According to HSE06, orthorhombic Ga2 Ta1 V1 (space group Amm2, #38) (+1.6% biaxial strain in the (001) plane, other dimensions held) has a density of electronic states g(E) within roughly 0.2 eV on either side of the Fermi level of 0.222 states/eV per atom, a ⟨v_F⟩ of 3.852 10⁵ m/s, an E_strain of 9.281 meV atom⁻¹ and an avg. in-plane stress (+ = tension) of 5.822 GPa.
At the PBEsol level, tetragonal K1 Li2 P1 S4 (space group I-42m, #121) (on the lattice of KLi2AsS4) shows a static relative permittivity of 7.8.
At the PBEsol level, Mg3Hg2ZnS6 (space group P3m1) shows a calculated band gap E_g of 0.60 eV.
At the SCAN+rVV10 level, orthorhombic B4 Rh2 Ta1 (space group Immm, #71) shows a density of electronic states g(E) within roughly 0.2 eV on either side of the Fermi level of 0.210 states/eV per atom.
At the r2SCAN level, bcc Ta (+1% uniaxial strain along [001]) shows a bulk resistivity at room temperature of 14.4 micro-ohm cm. In experiments on unstrained Ta (body-centered cubic, Im-3m), the resistivity is 13.5 μΩ cm (293 K).
At the r2SCAN+D4 level, tetragonal Bi1 Ca1 I1 O2 (space group I4mm, #107) shows a mean atomic volume of 21.2 Å3/atom.
At the r2SCAN level, ZnGa2O4 spinel (-1.5% uniaxial strain along [111], other dimensions held) shows a lowest zone-center optical phonon frequency (negative if imaginary) of 132.4 cm-1, a direction-averaged optical dielectric constant of 3.818, a n_∞ (orientational average) of 1.954 and an extraordinary minus ordinary refractive index of -0.011. In experiments on unstrained ZnGa2O4 (Fd-3m), the electronic permittivity is 3.78 (single crystal, infrared ellipsometry). In experiments on unstrained ZnGa2O4 (spinel, Fd-3m), the refractive index is 1.936 (single crystal, at 800 nm, ellipsometry).
At the r2SCAN+D3(BJ)-ATM level, MgCuAl (space group Imma) shows an E_f of -0.21 eV/atom.
At the r2SCAN level, hexagonal Ga1 Ni1 W1 (space group P-62m, #189) shows a density of electronic states g(E) within roughly 0.2 eV on either side of the Fermi level of 1.001 states/eV per atom.
According to HSE06, trigonal Al1 C1 Ti1 W1 (space group P-3m1, #164) has a mean atomic volume of 13.3 Å3/atom.
According to PBEsol, cubic Cl6 Ge1 Sr1 (space group Fm-3m, #225) has a mean atomic volume of 34.0 Å3/atom.
At the PET-OMAD-S (machine-learned potential) level, ZrTiS4 (space group P-1) shows a mean atomic volume of 18.5 Å3/atom.